Simulation summary

- GeSn2S3Se3 in #8, two-dimensional crystal, 2-layer-thick film: r²SCAN+rVV10 (remark: doubtful) valence band maximum below the vacuum level 6.0 eV
- CdCl2 in R-3m, sheet, 2 layers: PBEsol+D3(BJ) valence band maximum below the vacuum level 7.7 eV
- Ga3PAsSb(11-20) surface in #156, d_slab = 4.1 Å: GGA-PBEsol valence band maximum below the vacuum level 5.2 eV
- AlGa2P3(11-20) surface in #156, d_slab = 3.9 Å: GGA-PBE valence band maximum below the vacuum level 5.7 eV
- Pb2SSe(100) surface in #129, d_slab = 4.3 Å: r²SCAN valence band maximum below the vacuum level 5.0 eV
- ZrSiC2 in P3m1, (11-20) surface, 6.6 Å film: LDA valence band maximum below the vacuum level 4.1 eV
- zirconium titanate (ZrTiO4) in #119, (100) face, d_slab = 5.8 Å: HSEsol valence band maximum below the vacuum level 7.7 eV
- ZnTe in P6422, (10-10) surface, 13.5 Å film: HSE06@PBE valence band maximum below the vacuum level 5.3 eV [experimental value: ZnTe (F-43m): ionisation energy 5.79 eV]
- Al6AsP2Sb3 in Cm, (010) surface, 18.6 Å film: GGA-PBEsol valence band maximum below the vacuum level 4.8 eV
- SnGe in P3m1, (11-20) surface, 8.6 Å film, hydrogen-capped: r²SCAN valence band maximum below the vacuum level 4.6 eV
- GaAlP2 in P3m1, (11-20) surface, 5.8 Å film: HSE06@PBE valence band maximum below the vacuum level 6.2 eV
- low quartz (silicon(IV) oxide), (10-10) face, d_slab = 5.7 Å: PW91 valence band maximum below the vacuum level 8.7 eV [experimental value: SiO2 (amorphous): ionisation energy 9.4 eV]
- Ge2SSe in Pmc21, sheet, 1 layer: rev-vdW-DF2 valence band maximum below the vacuum level 4.8 eV [experimental value: Ge2SSe (alloy, Pnma): ionisation energy 5.6 eV (XPS)]
- wurtzite CdSe in P63mc, (10-10) surface, 18.7 Å film: GGA-PBEsol valence band maximum below the vacuum level 5.7 eV [experimental value: CdSe (wurtzite, P63mc): ionisation energy 6.62 eV (photothreshold)]
- Al3PAs2(11-20) surface in #156, d_slab = 9.9 Å: r²SCAN valence band maximum below the vacuum level 5.7 eV
- Sn2AsBr in Pmn21, sheet, 2 layers: LDA valence band maximum below the vacuum level 5.4 eV
- Zr2Hf3S10 in #12, two-dimensional crystal, 2-layer-thick film: RPBE valence band maximum below the vacuum level 6.3 eV
- GST-124 (GeSb2Te4), two-dimensional crystal: GGA-PBEsol valence band maximum below the vacuum level 4.8 eV
- yttrium oxide iodide (YOI) in #129, two-dimensional crystal, 1-layer slab: vdW-DF-C09 valence band maximum below the vacuum level 6.3 eV
- CaBe2As2 in P-3m1, (11-20) surface, 7.7 Å film: HSE06@PBE valence band maximum below the vacuum level 4.4 eV
- rhombohedral BiI3 in R-3, sheet, 1 layer: vdW-DF valence band maximum below the vacuum level 6.5 eV [experimental value: BiI3 (R-3): ionisation energy 6.3 eV (film, ultraviolet photoelectron spectroscopy)]
- boron nitride (BN) in #42, two-dimensional crystal, 2-layer-thick film: LDA valence band maximum below the vacuum level 6.0 eV
- GeSiO4(110) surface in #20, d_slab = 10.0 Å: PW91 valence band maximum below the vacuum level 7.9 eV
- Zn2Li2PAs(11-20) surface in #160, d_slab = 4.1 Å: LDA valence band maximum below the vacuum level 4.4 eV
- zinc-blende SiGe(110) surface in #216, H-terminated 11.8 Å slab: r²SCAN valence band maximum below the vacuum level 4.6 eV
- gallium monosulfide (GaS), two-dimensional crystal: r²SCAN+D3(BJ) valence band maximum below the vacuum level 6.6 eV
- CdZnO2(110) surface in #123, d_slab = 6.8 Å: r²SCAN valence band maximum below the vacuum level 4.7 eV
- α-MgCl2 in R-3m, sheet, 3 layers: HSE valence band maximum below the vacuum level 9.1 eV
- zinc silicon nitride (ZnSiN2) in #160, (11-20) face, d_slab = 9.3 Å: HSE06@PBE valence band maximum below the vacuum level 6.4 eV
- MoWS4 in #51, two-dimensional crystal, 1-layer slab: LDA valence band maximum below the vacuum level 5.9 eV
- WMo3P4Br4, two-dimensional crystal: HSE (remark: doubtful) valence band maximum below the vacuum level 3.8 eV
- MoWS3Se in #8, two-dimensional crystal, 2-layer-thick film: rev-vdW-DF2 (remark: doubtful) valence band maximum below the vacuum level 5.8 eV